First-principles data

Crystal  Symmetry  Case  Theory  Remark  Result  experiment
fluorite cadmium difluoride  No. 225  -  BEEF-vdW  -  volume 14 A^3/atom  volume = 13.03 Å³/atom (diffraction)
magnesium cadmium oxide (Mg2CdO3)  No. 187  fixed Mg2ZnO3 cell  M11  -  computed energy band gap 8.5 eV  -
Hg4BeSeTe4  No. 160  -  r2SCAN meta-GGA  without LO-TO splitting  highest Γ-point phonon frequency 456 1/cm  -
strontium monoxide (SrO)  No. 194  -  r2SCAN meta-GGA  without LO-TO splitting  highest Γ-point phonon frequency 319 1/cm  SrO (Fm-3m): highest zone-centre phonon = 227 cm⁻¹ (infrared dielectric response)
InAl4AsSb4  No. 160  -  r2SCANh  -  computed energy band gap 1.3 eV  -
Hf-Co compound Hf5Co  No. 123  -  AM05  -  electronic density of states near the Fermi level (within about 0.2 eV) 1.031 states/eV per atom  -
BeAl2TeSe3  No. 1  -  r2SCAN meta-GGA  -  average bond length from Se to its 3 closest atoms 2.369 Å  -
Zr2Ru  I4/mmm  -  r2SCAN meta-GGA  -  volume 19 A^3/atom  -
NaLiO2  P63/mmc  -  r2SCAN-L  -  computed direct band gap 1.861 eV  -
V-Pd compound V5Pd  No. 65  -2.25% [001] uniaxial strain  HSE06 hybrid DFT  -  computed energy band gap 0.0 eV  -
Ge2BiSbSe5  No. 8  -  SevenNet-0 (machine-learned potential)  -  volume 28 A^3/atom  -
molybdenum(IV) telluride (MoTe2)  No. 187  -  r2SCAN+rVV10  -  computed energy band gap 1.1 eV  MoTe2 (P63/mmc): band gap = 0.94 eV (room-temperature photoluminescence)
cadmium mercury selenide (Cd4HgSe5)  No. 119  -  GGA-PBEsol  -  Hill-averaged shear modulus G_H 15.21 GPa; Hill Young's modulus E_H 41.58 GPa; elastic stiffness constant C11 77.41 GPa; elastic stiffness constant C12 32.49 GPa; elastic stiffness constant C13 46.05 GPa; elastic stiffness constant C33 62.76 GPa  -
Hg-Hf-Pd compound HgHfPd  No. 129  -  r2SCAN meta-GGA  -  volume 19 A^3/atom  -
MgZn2Ga3  Cmmm  -  r2SCAN meta-GGA  -  electronic density of states near the Fermi level (within about 0.2 eV) 0.324 states/eV per atom  -
Au2As  Immm  -  DFT-LDA  -  volume 19 A^3/atom  -
Sr-Li-Cu compound SrLiCu2  No. 166  -  MACE-MPA-0 (machine-learned potential)  -  Hill-averaged shear modulus G_H 17.08 GPa; Hill Young's modulus E_H 43.33 GPa; elastic stiffness constant C11 65.48 GPa; elastic stiffness constant C12 24.91 GPa; elastic stiffness constant C13 11.97 GPa; elastic stiffness constant C33 55.64 GPa  -
Ir4Ga3Zn  P4/mmm  -  HSE06 hybrid DFT  -  computed energy band gap 0.0 eV  -
silver silicide (Ag4Si)  No. 121  -  PET-OMat-S (machine-learned potential)  -  bulk modulus K 77 GPa  -
Ba2LuO3F  No. 129  -  HSE06 hybrid DFT  -  E_form -3.3 eV atom⁻¹  -
hafnium iridium antimonide (HfIrSb)  No. 216  fixed TiIrSb cell  GGA-PBEsol  without LO-TO splitting  highest Γ-point phonon frequency 207 1/cm  -
Ba-Zn compound Ba4Zn  No. 87  -  HSE06 hybrid DFT  -  E_form -0.1 eV atom⁻¹  -
zirconium palladium silicide (Zr2PdSi2)  No. 71  -  r2SCAN meta-GGA  without LO-TO splitting  highest Γ-point phonon frequency 434 1/cm  -
ErSeF  No. 129  fixed ErSF cell  GGA-PBEsol  -  net magnetic moment μ 1.0 μB/atom  -
Ti-Os-Sn compound TiOs2Sn  No. 225  -  PET-MAD-S 1.6 (machine-learned potential)  -  volume 16 A^3/atom  -
calcium manganese oxide (Ca2MnO3)  No. 71  -  HSE06 hybrid DFT  -  electronic density of states near the Fermi level (within about 0.2 eV) 0.075 states/eV per atom; spin polarization around the Fermi energy 7.52 %; maximum atom-resolved spin moment 3.315 μ_B  -
HgZn3S2Se2  No. 6  -  SOGGA  -  min. optical phonon freq. at Γ (imag. as negative) 30.67 1/cm  -
B1 baria  -  [001], [110] shear strain component = +3%  DFT-LDA  -  computed energy band gap 1.7 eV  unstrained BaO (Fm-3m): band gap = 4.2 eV (single crystal)
Sr-Ca-Cu-Ga compound SrCaCuGa  No. 160  -  r2SCAN meta-GGA  -  ρ(300 K) 31 μΩ·cm  -
NaCuHgSnSe4  No. 82  -1.2% biaxial strain parallel to (110)  vdW-DF-C09  -  computed energy band gap 0.0 eV  -
HfZrN2O  I4mm  +1% uniaxial strain along [110]  DD-r2SCANH  -  computed direct band gap 3.612 eV  -
SrPd2Ga3  P6/mmm  -  GGA-PBEsol  -  elastic stiffness constant C33 187.7 GPa; elastic stiffness constant C44 42.60 GPa; intraband plasma frequency ω_p (isotropic average) 5.632 eV; in-plane Drude plasma frequency 5.709 eV; (ρλ)_avg over directions 10.95 10⁻¹⁶ Ω m²; bulk resistivity × MFP, basal plane 10.41 10⁻¹⁶ Ω m²  -